Computed values

Compound  Space group  Theory  Result  experiment
rhombohedral aluminum fluoride  -  r2SCAN meta-GGA  electric field gradient Vzz at Al -0.085 ×10²¹ V/m²; Al quadrupolar asymmetry parameter ηQ 0.00; magnitude of the Al quadrupole coupling constant 0.301 MHz; highest Al NQR frequency 0.090 MHz; electric field gradient Vzz at F 11.9 ×10²¹ V/m²; F quadrupolar asymmetry parameter ηQ 0.12  -
C13H12N4O9S  P-1, triclinic  r2SCAN+rVV10  average Bader volume of C 9.4 Å^3; average Bader volume of H 4.0 Å^3; average Bader volume of O 16.5 Å^3; average Bader volume of N 10.9 Å^3; average Bader volume of S 5.5 Å^3  -
MgIrO4  P2_1/c, monoclinic  r2SCAN meta-GGA  absolute value of the spin moment μS at the Ir site (SOC included) 0.66 μ_B  -
V5In  Cmmm, orthorhombic  r2SCAN meta-GGA  shortest V–V distance 2.50 Å; shortest V–In distance 2.73 Å  -
LiLa2AgO2Se2  P-4m2, tetragonal  HSE06 hybrid DFT  calculated bandgap 2.97 eV  -
Y5Ni2Pt  I4/mcm, tetragonal  r2SCAN meta-GGA  electric field gradient Vzz at Ni 3.35 ×10²¹ V/m²; Ni quadrupolar asymmetry parameter ηQ 0.28; magnitude of the Ni quadrupole coupling constant 13.1 MHz; highest Ni NQR frequency 6.66 MHz  -
Sr2CuO2(CO3)  I4/m  r2SCAN+U  atomic volume 12.7 Å³/atom  -
C6H3OP  Pnma, orthorhombic  r2SCAN+rVV10 shifted to the HSE06 gap  long-wavelength refractive index 1.75; high-frequency dielectric constant ε∞ 3.05; refractive index n (λ = 589 nm) 1.79; birefringence Δn at long wavelengths 0.117; optical anisotropy Δn (589 nm) 0.134; Abbe's number 25  -
CaAu6Zn6  Immm, orthorhombic  r2SCAN meta-GGA  mean Bader effective charge QB of Ca 1.45 e; mean Bader effective charge QB of Au -0.65 e; mean Bader effective charge QB of Zn 0.40 e  -
CsSrSbBr6  P312, trigonal  r2SCAN+rVV10  E_f -1.53 eV per atom  -
Pd6PtZn  Fm-3m, cubic  r2SCAN meta-GGA  400–700 nm absorption cross section per volume of a sphere in water in the small-particle limit 18 μm²/μm³; 700–1350 nm absorption cross section per volume of a sphere in water in the small-particle limit 2.5 μm²/μm³  -
LaRh2Al3  P6/mmm, hexagonal  r2SCAN meta-GGA  imaginary part of the interband dielectric function at 3 eV 6.5; imaginary part of the interband dielectric function at 5 eV 7.8  -
SrNb2O6 (strontium metaniobate)  P2_1/c, monoclinic  GW (G₀W₀@r2SCAN)  calculated Eg (direct) 4.87 eV; VBM quasiparticle weight Z 0.74; Z_CBM 0.79; calculated band gap with SOC 4.86 eV; calculated lowest direct bandgap including spin-orbit interaction 4.86 eV  band gap 4.18 eV (powder, UV-vis diffuse reflectance absorption edge)
LaIr5Si2  Immm  r2SCAN meta-GGA  shear modulus G 89.3 GPa; Young's modulus 237 GPa; Poisson's ratio ν 0.33; mass per unit volume 14.8 g/cm³; bulk modulus 227 GPa; A^U 0.78  -
Nb3SeIBr3Cl3  P3m1, trigonal  r2SCAN+rVV10  mean Bader effective charge QB of Nb 1.53 e; mean Bader effective charge QB of Se -0.68 e; mean Bader effective charge QB of I -0.45 e; mean Bader effective charge QB of Br -0.57 e; mean Bader effective charge QB of Cl -0.59 e  -
YPu5P6  C2/m, monoclinic  r2SCAN meta-GGA  orbital-resolved DOS at EF for Y 4d (eV⁻¹ per Y atom) 0.16; orbital-resolved DOS at EF for Pu 6d (eV⁻¹ per Pu atom) 0.19; orbital-resolved DOS at EF for Pu 5f (eV⁻¹ per Pu atom) 1.80; orbital-resolved DOS at EF for P 3p (eV⁻¹ per P atom) 0.056  -